Computed values

Ta3Ga (Pm-3n, cubic) was studied in mBEEF, where its theoretical energy gap equals 0.0 eV.
PdTe2 (Pnnm, orthorhombic) (on the lattice of NiTe2) was studied in LAK, where its theoretical energy gap equals 0.0 eV. In the lab, unstrained PdTe2 (C6, P-3m1) shows a band gap of 0 eV (a metal, no gap).
SnS (Pnma, orthorhombic) (-1.2% uniaxial strain along [001]) was studied in r²SCAN (remark: doubtful: it relaxed to a cell whose proportions differ from the given one's by over 8%), where its theoretical energy gap equals 1.2 eV. Experimentally, unstrained SnS (Pnma) has a band gap of 1.06 eV (single crystal, 300 K, indirect, XPS and IPES).
beta-MoB (Cmcm, orthorhombic) (+3.6% biaxial strain in the (100) plane) was studied in HSE06, where its theoretical energy gap equals 0.0 eV. Experimentally, unstrained MoB (β, Cmcm) has a band gap of 0 eV (metallic, no gap).
Within rSCAN, AgAlTe2 (P-4m2) is found to have a theoretical energy gap of 1.0 eV. Measurements on AgAlTe2 (I-42d) find a band gap of 2.3 eV.
Within PBEsol, Ba2SrAs2 (P-3m1) (-0.75% biaxial strain in the (0001) plane) is found to have a theoretical energy gap of 0.3 eV.
Zr2SiGeO8 (I-4m2, tetragonal) was studied in HISS, where its theoretical energy gap equals 7.5 eV.
Within HISS, MgSe (R3m, rhombohedral) (+3% uniaxial strain along [1-100]) is found to have a theoretical energy gap of 4.0 eV. Experiment gives unstrained MgSe (zinc blende, F-43m) a band gap of 4.05 eV (300 K).